SevenNet-l3i5 (machine-learned potential) run on KBiTe2 (R-3m), +1.6% biaxial strain in the (0001) plane, other dimensions held finished: energy relative to the unstrained cell = 3.400 meV/atom, mean in-plane stress, positive in tension = 0.868 GPa
MACE-MPA-0 (machine-learned potential) run on CrMoN2 (P-3m1), P-3m1 order with 12% unlike pairs finished: transverse speed of sound in a polycrystal = 4.620 km/s, elastic Debye temperature = 731.5 K
WC run on MgCu2TiO4 (P-6m2) (remark: doubtful) finished: net magnetic moment = 0.00 μB per atom
LAK run on Ni2AgCu3 (Pm), +1.2% biaxial strain in the (001) plane finished: density of states within about 0.2 eV of the Fermi level = 0.593 states/eV per atom
PET-OMat-S (machine-learned potential) run on RuVNi2Si8 (P4/mmm) finished: elastic constant C44 = 93.15 GPa, Poisson's ratio (Hill average) = 0.307, longitudinal speed of sound in a polycrystal = 6.934 km/s, transverse speed of sound in a polycrystal = 3.659 km/s, elastic Debye temperature = 503.4 K
LDA run on TiTaSi4 (F222) finished: density of states within about 0.2 eV of the Fermi level = 0.263 states/eV per atom
GGA-PBEsol run on cubic perovskite CaRuO3 finished: volume = 11.5 Å³ per atom [observed: CaRuO3 (Pnma): volume 11.29 Å³/atom (diffraction)]
r²SCAN run on HfCrN2 (P-6m2) finished: mean Fermi velocity = 1.662 10⁵ m/s
GGA-PBEsol run on Pb2SnTiS6 (Amm2) (remark: doubtful) finished: hole mass (harmonic mean over directions) = 1.371 m_e
WC run on Ti4Al2CN (P-3m1), on the lattice of Zr4Al2CN finished: density of states within about 0.2 eV of the Fermi level = 0.480 states/eV per atom
r2SCAN+rVV10 run on zinc-blende AlN finished: computed band gap = 3.90 eV [observed: band gap 5.34 eV (zincblende)]
PET-OMat-S (machine-learned potential) run on K2ClBr (R-3m), +2.25% biaxial strain in the (0001) plane, other dimensions held finished: energy relative to the unstrained cell = 3.543 meV/atom, mean in-plane stress, positive in tension = 0.674 GPa